First-principles data

MnAu5 [P-62m] ([0001]–[1-100] shear strain: +6.75%) was studied in GGA-PBEsol, where its lowest optical-branch frequency at the BZ center (negative for an imaginary mode) equals 46.72 cm⁻¹.

In the lab, Ni0.5Pt0.5 (alloy, Fm-3m) shows a saturation moment per atom of 0.22 μB (average moment per atom). Within HSEsol, CuAu-type NiPt is found to have a net spin moment of 0.7 μB/atom.

KLi2Sb [R3m] was studied in HSE06 hybrid DFT, where its calculated band-gap energy equals 0.9 eV.

CsRb3Co2O4 [Amm2] was studied in BEEF-vdW, where its net spin moment equals 0.6 μB/atom.